compound & symmetry & case & expt. & functional & remark & result \\
\hline
NaYAg$_2$ & P4/nmm, #129 & - & - & r2SCAN+rVV10 & - & E$_{form}$ -0.1 eV/atom \\
MoIrB & Pnma & - & - & r²SCAN & - & E$_{form}$ -0.3 eV/atom \\
Mg$_2$Cu$_3$Be (10$\bar{1}$0) & P6$_3$/mmc, #194 & - & - & GGA-PBEsol & - & WF 4.0 eV \\
CaY$_2$Te$_4$ & Pnma, #62 & - & - & DD-RSH-CAM with spin-orbit coupling & - & calculated band gap 2.3 eV \\
TaMoS$_4$ & Pbcm, #57 & - & - & r²SCAN & - & decomposition energy (negative if stable) 13 meV atom⁻¹ \\
Mn$_4$VN$_5$ & P4/nmm, #129 & - & - & r²SCAN & - & net magnetic moment μ 0.0 Bohr magnetons per atom \\
Pd$_2$GaSn$_3$ (01$\bar{1}$2) & R3m, #160 & - & - & r²SCAN & - & surface energy γ 0.6 J/m^2 \\
Ni$_3$CuAl$_4$ (110) & Im$\bar{3}$m, #229 & - & - & the study of adsorption in HSE06 (starting from r2SCAN's structures) & - & HSE06 ΔE$_{ads}$(H) -0.39 eV; ΔE$_{ads}$(CH$_3$) at the HSE06 level 1.02 eV; HSE06 adsorption energy difference E$_{ads}$(H) − E$_{ads}$(CH$_3$) -1.41 eV \\
BiAl5Si2Te4 & C2/m & - & - & HSE & - & calculated band gap 1.0 eV \\
Ni$_5$Ir$_2$Al$_5$Si$_3$ & Pmm2, #25 & interstitial He atom & - & r²SCAN & - & binding energy of a single interstitial He atom -1.69 eV; volume occupied by a single inserted He atom 3.8 Å³; Δμ$_{tot}$ of the cell upon incorporation of a single He atom 0.00 Bohr magnetons \\
Tm2RhGe2 & C2/m & - & - & r²SCAN & - & rigidity modulus 59 GPa; Young's modulus 149 GPa \\
Na$_3$IrAu$_2$Sn$_3$ & P$\bar{6}$2m, #189 & - & - & r²SCAN & - & net magnetic moment μ 0.0 Bohr magnetons per atom \\
Zn$_7$GeRuMo$_{15}$O$_{56}$ & P1, #1 & - & - & r²SCAN & the magnetic order is undecided & net magnetic moment μ 0.0 Bohr magnetons per atom \\
Si$_3$O$_6$S & P2$_1$, #4 & - & - & HSE & - & calculated min. direct gap 3.32 eV \\
Ba$_6$Ge$_{14}$OsSi$_9$O$_{54}$ & Pm, #6 & - & - & r²SCAN & - & mass density 4.57 g cm⁻³; decomposition energy (negative if stable) 39 meV atom⁻¹; cohesive energy per atom 5.60 eV/atom \\
Th$_2$As$_3$S (001) & P2$_1$/m, #11 & - & - & r²SCAN & on (001), O next to Th, H to As & E$_{ads}$(dissociated H$_2$O, adjacent fragments, r2SCAN) -0.77 eV \\
ZrCuGe (013) & Pnma, #62 & - & - & r²SCAN & - & surface energy γ 1.8 J/m^2 \\
Ba$_3$Sc$_2$Te$_2$O$_{12}$ (001) & P4$_2$/mcm, #132 & - & - & r²SCAN & may be polar & surface energy γ 1.2 J/m^2 \\
Cu$_{15}$Al$_{16}$RhTe$_{16}$S$_{16}$ & P1, #1 & spin-restricted & - & B3LYP & - & cell volume per atom 24 Å³/atom \\
Mn4Co3 & R-3 & - & - & r²SCAN & - & largest atomic magnetic moment 3.44 Bohr magnetons; magnetisation μ$_{0M}$ 1.83 T; absolute value of the spin polarization at E$_F$ 85 %; ferromagnetic stabilization energy relative to the lowest competing magnetic order -116 meV per magnetic atom \\
Mn2Fe2Rh5Hg3 & Pmm2 & - & - & r²SCAN & - & E$_{form}$ -0.2 eV/atom \\
Tm2Ru2Sn & P4/mbm & - & - & r²SCAN & - & E$_{form}$ -0.5 eV/atom \\
HfAl4C4 & P-3m1 & temperature: 300, bands: hse06, doping: 20 & - & Boltzmann transport at a constant relaxation time (r2SCAN's bands fitted to HSE06's, with spin-orbit coupling) & - & Seebeck coefficient at 300 K and a hole concentration of 10²⁰ cm⁻³ in the constant relaxation time approximation 237 μV/K; inertial (conductivity) effective mass at 300 K with 10²⁰ holes/cm³ 1.46 m0; p-type N$_v$*K* at 300 K and a carrier density of 10²⁰ cm⁻³ 2.7; p-type PF_max (300 K, τ = 10 fs) 14.3 μW/(cm K²); best-axis power factor S²σ at optimal hole doping at 300 K for a relaxation time of 10 fs 16.3 μW/(cm K²); thermoelectric power factor (PF) anisotropy ratio, best/worst axis, with hole doping optimised for the best axis (T = 300 K) 1.6 \\
NbS3-I & P-1 & - & - & r2SCAN+D4 & - & net magnetic moment μ 0.0 Bohr magnetons per atom \\
KGa$_3$O$_5$ & P2$_1$2$_1$2$_1$, #19 & - & - & r²SCAN & - & rigidity modulus 33 GPa; Young's modulus 88 GPa \\
Hf$_{19}$C$_{12}$Te$_5$ & P2/m, #10 & - & - & r²SCAN & - & net magnetic moment μ 0.0 Bohr magnetons per atom \\
Ca17CuMo5ReO36 & P1 & - & - & r²SCAN & - & E$_{form}$ -2.8 eV/atom \\
β-CrPO$_4$ & - & - & ordered moment = 2.55 μB (for Cr, give or take 0.1, at 5 K, by neutron diffraction, on a powder) & r²SCAN & - & largest atomic magnetic moment 2.39 Bohr magnetons; magnetisation μ$_{0M}$ 0.00 T; ferromagnetic stabilization energy relative to the lowest competing magnetic order -12 meV per magnetic atom \\
marcasite-type RuSb$_2$ (101) & - & - & - & RPBE & on (101), nearest to Ru & dissociative adsorption barrier of gas-phase H$_2$ (RPBE) 0.13 eV \\
PtSbAs (210) & P2$_1$3, #198 & - & - & r2SCAN+rVV10 & may be polar & surface energy γ 1.6 J/m^2 \\
KTi4AsO2Te2 & No. 123 & - & - & r²SCAN & - & E$_{form}$ -1.7 eV/atom \\
cubic Si$_3$N$_4$ & - & interstitial H atom & - & r²SCAN & in a cell of 28 atoms, may include the filling of a band & binding energy of a single interstitial H atom -3.48 eV \\